Compound  Space group  System  Method  Remark  Result  experiment
WSSe  R3m  -  HSE06@PBE  -  theoretical smallest direct gap 2.315 eV  WSSe (alloy, P63/mmc): optical gap = 1.77 eV (1 layer, micro-photoluminescence peak)
CaSn3Se2S2  P4/mmm, No. 123  -  GGA-PBEsol  -  D_calc 5.168 g/cm^3; mean nearest-neighbour (NN) spacing 2.917 Å; cell parameter a 5.833 Å; lattice parameter c 5.838 Å; average distance between Se and its 6 nearest neighbours 2.917 Å; average distance between S and its 6 nearest neighbours 2.917 Å  -
BiSbTe3  R3m  sheet, 2 layers  PET-MAD-S 1.6+D3(BJ) (machine-learned potential)  -  cleavage energy E_cl 0.35 J/m2  -
Cs2MnF6  Fm-3m  -  revPBE  doubtful: it includes the strain energy of another functional's geometry  formation energy -2.58 eV per atom  -
(100)-oriented ordered Cd0.2Hg0.8Te surface  I-4m2, No. 119  film thickness 7.1 Å  GGA-PBE  -  surface energy σ 0.15 J/m2  -
ordered InSb0.75As0.25  P-43m, No. 215  neutral Sb vacancy (VSb), 32-atom supercell, referenced to the pure elements  GGA-PBE  doubtful: it includes the strain energy of another functional's geometry  defect formation energy 1.55 eV  -
(001)-oriented MgTiN2 surface  Pnma, No. 62  film thickness 3.6 Å  PBE+rVV10L  -  theoretical VBM–CBM gap 1.96 eV  -
In2BrI  Amm2  (110) surface, 9.8 Å film  GGA-PBEsol  -  surface energy σ 0.13 J/m2  -
(110)-oriented cubic KBH4 surface  F-43m, No. 216  film thickness 9.4 Å  LDA  -  IP 6.60 eV  -
CdSiAs2  R3m, No. 160  -  LDA  -  density of states within about 0.2 eV of the Fermi energy 0.305 states/eV per atom; mean Fermi velocity ⟨v_F⟩ 3.807 10⁵ m/s  -
(001)-oriented γ-TiCu surface  P4/nmm, No. 129  film thickness 11.8 Å  PET-OMat-S (machine-learned potential)  -  surface energy σ 2.38 J/m2  -
ZrSi7C8  P3m1  -  PET-OMat-S (machine-learned potential)  -  compression modulus 192 GPa  -
CdSe  -  (110)-oriented film, approximately 8 Å thick, with S on the outermost Se sites  GGA-PBE  -  E_vac − E_CBM 4.90 eV  -
zinc-blende AlP  F-43m  (110) surface, 9.7 Å film  GGA-PBE  -  surface energy σ 0.90 J/m2  -
rhombohedral Bi2Se3  -  atomically thin sheet, 2L  PBE+D3(BJ)  -  theoretical smallest direct gap 0.534 eV  Bi2Se3 (tetradymite-type layered, R-3m): optical gap = 0.52 eV (few layers, film, 6 layers, optical absorption)
In2Ga4AsSb5  Pm, No. 6  substitutional Si on the In site (SiIn) (next to 4 Sb), substitution level 1/4  GGA-PBEsol  doubtful  density of states within about 0.4 eV of the Fermi energy 0.138 states/eV per atom  -